- orthorhombic CuCd₂InS₄ (space group No. 31): r²SCAN mean atomic volume 23.2 Å^3/atom
- MgZnS2 (space group I-42d): r²SCAN mean atomic volume 21.1 Å^3/atom
- orthorhombic Sr₇Mg₁₆PdO₂₄ (space group No. 42): PBE0 mean atomic volume 12.3 Å^3/atom
- Cr3Si-type Mo₃Os: r²SCAN mean atomic volume 15.3 Å^3/atom [measured: volume = 15.33 Å³/atom (diffraction)]
- Zr30PO12N30 (space group P1), no spin: r²SCAN mean atomic volume 12.0 Å^3/atom
- Hg7Cd24TaTe32 (space group P-42m): r²SCAN+rVV10 mean atomic volume 34.8 Å^3/atom
- chalcopyrite TlCuSe₂: r²SCAN mean atomic volume 25.7 Å^3/atom [measured: volume = 24.81 Å³/atom (diffraction)]
- tetragonal CaRh₄P₃ (space group No. 123): r²SCAN mean atomic volume 15.0 Å^3/atom
- monoclinic CaSeO₃ (space group No. 14): r²SCAN+rVV10 mean atomic volume 13.9 Å^3/atom
- monoclinic Y₇Cu₁₆CoO₃₂ (space group No. 5): r²SCANh mean atomic volume 10.6 Å^3/atom
- β-Al₂TiO₅ (space group No. 63): HSE06 mean atomic volume 10.1 Å^3/atom
- tetragonal BaGaAlSe₄ (space group No. 125): r²SCAN+rVV10 mean atomic volume 28.3 Å^3/atom
- monoclinic Cu₈Cd₃Sn₄NbTe₈Se₈ (space group No. 8): r²SCAN+rVV10 mean atomic volume 26.9 Å^3/atom
- triclinic Cs₈Sm₇Ge₈SbSe₃₂ (space group No. 1): HSEsol mean atomic volume 30.9 Å^3/atom
- Na2GeTeO6 (space group P-31c): r²SCAN mean atomic volume 12.2 Å^3/atom [measured: volume = 11.96 Å³/atom (diffraction)]
- trigonal Ga₃₆Se₃₅S (space group No. 156): HSE06+D3 mean atomic volume 23.6 Å^3/atom
- L21 Mn₂VAl: PBEsol mean atomic volume 11.8 Å^3/atom
- orthorhombic BaSrCaPd₃O₆ (space group No. 69), spin polarization neglected: r²SCAN mean atomic volume 15.0 Å^3/atom
- YMgFe4 (space group F-43m): r²SCAN mean atomic volume 15.7 Å^3/atom
- monoclinic BaPdZn (space group No. 11), spin polarization neglected: r²SCAN mean atomic volume 25.7 Å^3/atom
- tetragonal CaB₂C₂ (space group No. 140): HSE06 mean atomic volume 10.6 Å^3/atom
- monoclinic Ca₂Pt₂Ga (space group No. 15): r²SCAN+rVV10 mean atomic volume 20.8 Å^3/atom
- rhombohedral Li₃YNi₈ (space group No. 160): r²SCAN mean atomic volume 12.7 Å^3/atom
- CaPd2Cu (space group I4/mmm): r²SCAN mean atomic volume 16.7 Å^3/atom
- trigonal Li₆MgGa₂ (space group No. 164): r²SCAN+rVV10 mean atomic volume 16.2 Å^3/atom
- Ca24Ru5VO36 (space group P-3): HSE06 mean atomic volume 12.7 Å^3/atom
- orthorhombic Ti₄InN (space group No. 63): r²SCAN mean atomic volume 15.3 Å^3/atom
- cubic CoPd₃ (space group No. 221): r²SCAN mean atomic volume 14.3 Å^3/atom
- rhombohedral ZnAlSbTe (space group No. 160): r²SCANh mean atomic volume 28.9 Å^3/atom
- Ti3P-type Ta₃Ge: r²SCAN mean atomic volume 17.2 Å^3/atom
- monoclinic Hf₄ON (space group No. 10): r²SCAN+rVV10 mean atomic volume 15.1 Å^3/atom
- triclinic Pb₂Pa₂O₇ (space group No. 1): r²SCAN mean atomic volume 17.4 Å^3/atom